DFT results

In4LaY in F-43m / DFT-HSE06 / Poisson's ratio from the Hill-averaged bulk and shear moduli: 0.284 / polycrystalline P-wave velocity: 3.786 km/s / S-wave velocity of the polycrystalline material: 2.080 km/s / elastic Debye temperature θ_D: 232.2 K
zinc-blende gallium(III) nitride in F-43m, pressurized to 12 GPa / DFT-PBEsol / Poisson's ratio from the Hill-averaged bulk and shear moduli: 0.305 / polycrystalline P-wave velocity: 7.677 km/s / S-wave velocity of the polycrystalline material: 4.068 km/s / elastic Debye temperature θ_D: 613.6 K [experimental value: GaN (P63mc): Poisson's ratio = 0.23 (biaxial strain, survey of literature data, x-ray lattice strain); GaN (P63mc) at ambient pressure: transverse speed of sound = 4.44 km/s (from the single-crystal elastic constants), Debye temperature = 600 K (298 K); GaN (wurtzite, P63mc) at ambient pressure: longitudinal speed of sound = 8 km/s]
Ni2In in Fd-3m / BEEF-vdW / Poisson's ratio from the Hill-averaged bulk and shear moduli: 0.396 / polycrystalline P-wave velocity: 4.231 km/s / S-wave velocity of the polycrystalline material: 1.754 km/s / elastic Debye temperature θ_D: 243.0 K
SrCaAuSb in F-43m / N12 / Poisson's ratio from the Hill-averaged bulk and shear moduli: 0.239 / polycrystalline P-wave velocity: 3.425 km/s / S-wave velocity of the polycrystalline material: 2.005 km/s / elastic Debye temperature θ_D: 219.2 K